With DFT (r2SCAN), we obtain for Li4AuCuSb2 [R3m, rhombohedral] a mean atomic volume of 16.6 Å³ per atom.
With MACE-MPA-0 (machine-learned potential), we obtain for AlIn3Sb2As2 [Cmm2, orthorhombic] a compression modulus of 48 GPa.
Calculations on a (100) slab of Zn5S2Se3 [I-4m2, tetragonal] (8.0 Å thick) with PBE+D3(BJ) yield an ionization potential (IP) of 5.79 eV.
With DFT-PBEsol, we obtain for B1 ScSe a unit-cell parameter a of 5.393 Å, a density ρ of 5.249 g/cm3, an avg. NN distance r_NN of 2.696 Å and a closest atom–atom distance of 2.696 Å. In the lab, it shows a = 5.398 Å (NaCl type, 298 K).
With DFT-PBEsol, we obtain for a (010) slab of CuAl3 [C2/m, monoclinic] (7.0 Å thick) a surface energy σ of 1.15 J m-2.
With DFT-PBEsol, we obtain for Na3LiH8N4 [C2, monoclinic] a ΔE_f of -0.43 eV per atom.
With MACE-MPA-0 (machine-learned potential), we obtain for CrFeBr6 [R3, rhombohedral] (remark: not the ground state; doubtful: it includes the strain energy of another functional's geometry) a ΔE_f of -0.75 eV per atom.
With PBE+D3(BJ), we obtain for neutral interstitial H (H_i) in TiS2 [P-3m1, trigonal] (27-atom supercell) (remark: doubtful) a density of electronic states g(E) within roughly 0.4 eV on either side of the Fermi level of 0.252 states/eV per atom.
Calculations on a (001) slab of ZnSn2O5 [Cmcm, orthorhombic] (5.1 Å thick) with DFT-PBEsol yield an avg. NN distance r_NN of 1.967 Å, a slab thickness d between the centres of the outermost atoms of 3.756 Å and a closest atom–atom distance of 1.902 Å.
Calculations on a substitutional B dopant (B_C) in a sheet of C (biaxial strain ε_∥ = +2%, B doping level 3.12%) with DFT (LDA) (remark: doubtful) yield a work function φ of 5.42 eV.
Calculations on HfSnO4 [P-421m, tetragonal] with hybrid DFT (HSE06) yield a calculated widest band gap in the vicinity of the Fermi level of 4.320 eV and a calculated energy of the lowest unoccupied state relative to the highest occupied state of 4.320 eV.
Calculations on a two-dimensional structure of SnGeS2Se2 [Pm, monoclinic] (layer number N = 1) with r2SCAN+D3(BJ) yield a calculated E_gap of 0.71 eV.
With PET-OMat-S+D3(BJ) (machine-learned potential), we obtain for WMoTe4 [Cm, monoclinic] a frequency of the lowest Γ-point optical mode (negative values denote imaginary frequencies) of 75.20 cm^-1.
With DFT-PBE, we obtain for a (110) slab of rock-salt PbTe [Fm-3m, cubic] (4.6 Å thick) an ionization potential (IP) of 4.49 eV. As measured, PbTe (Fm-3m) has an ionisation energy of 5 eV (photoemission threshold).
With HSE06@PBE, we obtain for a (110) slab of ZnSe (4.0 Å thick) a calculated E_gap of 3.41 eV. In experiments on bulk ZnSe (F-43m), the band gap is 2.71 eV (298 K).
Calculations on Cs2CoNiCl6 [P-3m1, trigonal] with optB88-vdW (remark: doubtful: it includes the strain energy of another functional's geometry) yield an E_mix (ref. CsNiCl3 and CsCoCl3, both P63/mmc) of -0.358 meV per atom.
With hybrid DFT (HSE06), we obtain for a (110) slab of RuAl2 [I4/mmm, tetragonal] (17.8 Å thick) a work function φ of 4.39 eV.
Calculations on a (001) slab of PdNi [Pmmn, orthorhombic] (16.2 Å thick) with DFT-PBE yield an avg. NN distance r_NN of 2.540 Å, a slab thickness d between the centres of the outermost atoms of 14.63 Å and a closest atom–atom distance of 2.508 Å.
Calculations on the (0001) surface of Mo3Sn [P63/mmc] (9.3 Å film) with PW91 yield a calculated E_gap of 0.00 eV.
Calculations on a neutral single vacancy (V_Mo) in Mo (32-atom cell, chemical potentials of the pure elements) with spline MEAM (force field) yield a formation energy of 3.00 eV. In experiments on Mo (Im-3m), the vacancy formation energy is 3 eV (by positron annihilation).
Calculations on LaYScAlO6 [R3] with DFT-PBE yield a ΔE_f of -3.39 eV per atom.
With DFT-PBEsol, we obtain for Pt a density of electronic states g(E) within roughly 0.2 eV on either side of the Fermi level of 1.800 states/eV per atom and an average Fermi velocity of 4.329 10⁵ m/s.
With r2SCAN+D3(BJ), we obtain for a two-dimensional structure of tetradymite (Bi2Te2S) (2 layers thick) an ionization potential (IP) of 5.41 eV.
Calculations on an As atom occupying a S lattice site (As_S) (next to 1 Cd and 3 Hg) in CdHgSTe [P3m1, trigonal] (1/8 substitution) with DFT-PBEsol yield a unit-cell parameter a of 4.354 Å, a c of 14.46 Å, a mean dopant–neighbour distance over the 4 closest atoms of 2.557 Å and a change in average atomic volume of 0.312 %.
With DFT-PBE, we obtain for ZnGeAsP [I212121] (remark: doubtful) a relative permittivity ε_r (electronic contribution, averaged over directions) of 14.59 and a n_∞ (orientational average) of 3.820.
With PET-OMat-S (machine-learned potential), we obtain for PtPdGe [P-62m, hexagonal] a Hill-averaged shear modulus G_H of 37.69 GPa, an E_VRH of 105.2 GPa, an elastic stiffness c11 of 232.8 GPa, an elastic stiffness c12 of 162.8 GPa, an elastic stiffness c13 of 149.5 GPa and an elastic stiffness c33 of 171.5 GPa.
With DFT-PBE, we obtain for a (11-20) slab of AlCu [R-3m, rhombohedral] (8.3 Å thick) a surface energy σ of 1.13 J m-2.
Calculations on the (11-20) surface of Li3LaPSb [P3m1] (8.9 Å film) with hybrid DFT (HSE06) yield a calculated E_gap of 1.34 eV.
Calculations on a two-dimensional structure of AsSbCl3I3 [P3, trigonal] (layer number N = 1) with r2SCAN+D3(BJ) yield a calculated direct band gap of 3.196 eV.
Calculations on a neutral P-on-Sb antisite in B2PSb [P3m1] (36-atom cell) with DFT-PBE yield an average nearest-neighbor outward relaxation at the defect site of -0.209 Å and a max. displacement of host atoms of 0.211 Å.
With DFT-PBE, we obtain for Ti substituting for Nb in HfNbCN [R3m] (1 in 7) a density of electronic states g(E) within roughly 0.4 eV on either side of the Fermi level of 0.323 states/eV per atom.
With PET-OMat-S (machine-learned potential), we obtain for AuCu2AsSeS3 [Cm] a compression modulus of 64 GPa.